First-principles data

orthorhombic YScInN3(010) (Imm2), 9.5 Å thick layer by HSE06 -> CBM depth below vacuum 1.98 eV
rhombohedral In2Al3As5(11-20) (R3m), 6.2 Å thick layer by PBE -> CBM depth below vacuum 4.70 eV
monoclinic MoSSe (Cm), free-standing 2D crystal, 2-layer by HSE06@PBE (remark: doubtful) -> CBM depth below vacuum 3.48 eV
Ti5Te4 (I4/m), (001) surface, 3.7 Å film by PBE -> CBM depth below vacuum 3.85 eV
HfZrSnS6, free-standing 2D crystal by r2SCAN -> CBM depth below vacuum 5.41 eV
CsTlClBr (P4mm), (110) surface, 10.3 Å film by HSE06@PBE -> CBM depth below vacuum 1.85 eV
trigonal platinum(IV) sulfide (PtS2) (P-3m1), free-standing 2D crystal, 1L by r2SCAN -> CBM depth below vacuum 4.64 eV
orthorhombic GaAlN2(100) (Pmn21), 4.8 Å thick layer by LDA -> CBM depth below vacuum 4.24 eV
rhombohedral BiSbSeTe2 (R3m), free-standing 2D crystal, 1L by LDA -> CBM depth below vacuum 4.43 eV
Cd5SeTe4 (R3m), (11-20) surface, 9.2 Å film by HSE06 -> CBM depth below vacuum 3.81 eV
trigonal InGaSb2(11-20) (P3m1), 4.5 Å thick layer by HSE06 -> CBM depth below vacuum 3.55 eV
HfSSe, sheet by WC (remark: doubtful) -> CBM depth below vacuum 4.93 eV
InN (F-43m), (110) surface, 7.1 Å film by PBEsol -> CBM depth below vacuum 4.69 eV; vs measured: InN (P63mc): electron affinity = 5.8 eV (approximate value)
zinc-blende indium(III) phosphide(110) (F-43m), 6.2 Å thick layer by PBE+D3 -> CBM depth below vacuum 4.55 eV; vs measured: electron affinity = 4.4 eV ((110) face, derived from the photoelectric threshold)
monoclinic Ge7Si(001) (C2/m), 8.0 Å film with H-terminated surfaces by PBE -> CBM depth below vacuum 3.09 eV
monoclinic NaBiO2(001) (C2/c), 9.6 Å thick layer by LAK -> CBM depth below vacuum 2.36 eV
tetragonal CsRbCl2(110) (P4/mmm), 13.5 Å thick layer by PBE+D3(BJ) -> CBM depth below vacuum 1.11 eV
orthorhombic hafnia (HfO2) (Pca21), (100) facet, 10.4 Å thick layer by PBEsol -> CBM depth below vacuum 3.08 eV; vs measured: HfO2 (phase not stated): electron affinity = 2.7 eV
matlockite-type samarium oxychloride(100), 3.9 Å thick layer by r2SCAN -> CBM depth below vacuum 5.56 eV
tetragonal Cs2SnBr2I4(101) (I4/mmm), 13.6 Å thick layer by HSE06@PBE -> CBM depth below vacuum 4.93 eV
monoclinic GaAlB2N4(010) (Cm), 5.7 Å thick layer by HSE06@PBE (remark: doubtful: differences from other cells or methods may come from unequal k-meshes, smearings or other settings) -> CBM depth below vacuum 2.52 eV
In3Al3P3Sb2As (P31m), (10-10) surface, 12.6 Å film by RPBE+D3 -> CBM depth below vacuum 3.86 eV
trigonal InGa2Sb2As(11-20) (P3m1), 4.3 Å thick layer by PBE -> CBM depth below vacuum 3.52 eV
tetragonal SrAgSF(100) (P4/nmm), 8.1 Å thick layer by rev-vdW-DF2 -> CBM depth below vacuum 3.26 eV